First-principles data

According to PBE, CaZnO₂ [P3m1] has a volume of 15.0 Å³/atom.
According to EAM (force field), bcc Ta ([110] axis strained uniaxially by +1.6%) has a volume of 18.1 Å³/atom. Experimentally, unstrained Ta (Im-3m) has a volume of 18.06 Å³/atom (diffraction).
At the rev-vdW-DF2 level, PbGe2SnTe5 [P3m1] (+1% biaxial strain in the (0001) plane) shows a strain normal to the (0001) plane of -1.236 %.
At the PBEsol level, ScPdZn [Cmcm] shows a lattice constant a of 4.261 Å, a lattice constant b of 9.009 Å, a lattice constant c of 5.213 Å, a density of 7.195 g/cm³ and a mean distance to the nearest neighbour of 2.662 Å. Experimentally, ScPdZn (Cmcm) has a = 4.295, b = 9.077, c = 5.279 Å (single crystal, single-crystal X-ray diffraction, on the paper's own axes).
At the HSE06+D3(BJ) level, zinc blende MgTe shows a calculated smallest direct gap of 3.252 eV. When MgTe (F-43m) is measured, the band gap is 3.5 eV (quoted in the Experimental column of Table 1).
At the r2SCAN level, HfTiCr₂N₄ [P2/m] (remark: doubtful: it includes the strain energy of another functional's geometry) shows a formation energy of -1.38 eV/atom.
According to PBE+D3(BJ), beta-GaSe [P6₃/mmc] ((0001) plane strained biaxially by -1.5%) (remark: without LO-TO splitting) has a highest zone-center phonon frequency of 316 cm-1. Experimentally, unstrained GaSe (hexagonal layered (beta), P63/mmc) has a highest zone-centre phonon of 306.4 cm⁻¹ (single crystal, Raman scattering).
At the LDA level, Ru2CoNi [P-6m2] (on the lattice of Ru2PtNi) shows a density of states within about 0.2 eV of the Fermi level of 1.232 states/eV per atom, a spin polarisation near the Fermi level of 10.31 % and a largest spin moment on one atom of 1.018 μB.
According to r2SCAN, Ni [Fm-3m] has a net magnetic moment of 0.71 μB/atom. Experimentally, it has a saturation moment per atom of 0.6 μB (bulk).
According to AM05+U, Ni3Pb2S2 [R-3m] (+2% biaxial strain in the (0001) plane) has an energy relative to the unstrained cell of 3.928 meV/atom and a mean in-plane stress, positive in tension of 2.168 GPa.
According to PBE, rock salt YN has a calculated band gap of 0.22 eV. As measured, it has a band gap of 1.5 eV.
At the PBE level, CuAu-I ordered In₀.₅Ga₀.₅As [P4̄m2] shows a formation energy of -0.27 eV/atom.
According to rev-vdW-DF2, Ge2Ga2Te5 [P-3m1] has a lattice constant a of 4.122 Å, a lattice constant c of 16.61 Å, a density of 6.268 g/cm³, a mean distance to the nearest neighbour of 2.841 Å, a shortest distance from Ga to its first shell of neighbours of 2.747 Å and a longest distance from Ga to its first shell of neighbours of 3.092 Å.
At the PBEsol level, Co3NiSi8 [Cmmm] (+1.6% biaxial strain in the (001) plane, other dimensions held) shows a mean distance to the nearest neighbour of 2.319 Å, a shortest distance from Ni to its first shell of neighbours of 2.343 Å and a longest distance from Ni to its first shell of neighbours of 2.365 Å.
According to PW91, LiMn₂O₃ [C2/c] (remark: not the ground state) has a density of states within about 0.4 eV of the Fermi level of 0.345 states/eV per atom, a spin polarisation near the Fermi level of -5.07 % and a largest spin moment on one atom of 4.070 μB.
At the r2SCAN level, monoclinic LaTaO4 [P21/c] shows a hole mass (harmonic mean over directions) of 1.969 m_e.
According to PBEsol, a free-standing 2D crystal of SnPt₄Se₁₀ has an ionization energy of 5.41 eV.
According to PBE, AgSbSeTe [P3m1] has a volume of 26.9 Å³/atom.
According to rev-vdW-DF2, Ge2VSbTe5 [P3m1] has a net magnetic moment of 0.23 μB/atom.
According to PBE, t-HfO₂ ((001)-plane biaxial strain: +2%, cell clamped out of plane) (remark: without LO-TO splitting) has a highest zone-center phonon frequency of 614 cm-1. When unstrained HfO2 (monoclinic, P21/c) is measured, the highest zone-centre phonon is 774 cm⁻¹ (highest Raman-active mode, Raman spectroscopy).
According to PBE+D3(BJ), SrPbF4 [P4/nmm] has a mean electron effective mass of 0.64 m_e.
At the HSE06 level, a free-standing 2D crystal of BaPbSn₂F₈ (-1.5% equibiaxial in-plane strain) shows a calculated smallest direct gap of 5.483 eV.
According to r2SCAN, Pb₂ZrTiO₆ [Pmm2] (relaxed from Pm) has a calculated band gap of 2.69 eV.
According to PBE, MnFe₂Ni₃ [Pmma] ([001] axis strained uniaxially by -0.75%) has a longest distance from Mn to its first shell of neighbours of 2.561 Å and a mean transverse strain of 1.133 %.
According to PBE, VWS2Se2 [P-6m2] (on the lattice of TaWS2Se2) has a net magnetic moment of 0.16 μB/atom.
At the r2SCAN level, SrAl2ZrO6 [I-42m] shows a density of 5.383 g/cm³, a mean distance to the nearest neighbour of 1.979 Å, a lattice constant a of 5.203 Å, a lattice constant c of 7.494 Å and a mean distance from the Zr site to its 4 nearest neighbours of 2.130 Å.
According to PBE, 3C-SiC has a calculated smallest direct gap of 4.521 eV. Experimentally, it has a smallest direct gap of 6.0 eV (3C, 298 K).
At the MACE-MPA-0 (machine-learned potential) level, AlGa₂N₂As [I4̄m2] (remark: doubtful: it relaxed to a cell whose proportions differ from the given one's by over 8%) shows a lowest optical phonon at the zone centre (negative if imaginary) of 84.40 cm⁻¹.
According to LDA, hcp Ir [P6₃/mmc] (pressurized to 15 GPa) has a volume of 13.6 Å³/atom. Experiment gives Ir (Fm-3m) at ambient pressure a volume of 14.15 Å³/atom (diffraction).
According to PET-MAD-S 1.6 (machine-learned potential), CaMgCuS₃ [P6̄2c] has a volume of 20.9 Å³/atom.
According to PBEsol, ZB InP ((001) plane strained biaxially by +1.2%) has a hole mass (harmonic mean over directions) of 0.093 m_e, an energy relative to the unstrained cell of 1.972 meV/atom and a mean in-plane stress, positive in tension of 1.027 GPa. When unstrained InP (zincblende, F-43m) is measured, the hole mass is 0.6 m_e.
At the PBEsol level, ordered Sc₀.₅In₀.₅N [P4/mmm] ([001] axis strained uniaxially by +0.75%) (remark: without LO-TO splitting) shows a highest zone-center phonon frequency of 493 cm-1.